C14H26NiO6 (P-1): theory against experiment

Volume: expt.: 8.66 Å³/atom (293 K, diffraction) | calculated: r2SCAN+rVV10 8.067 Å³/atom; rVV10 8.193 Å³/atom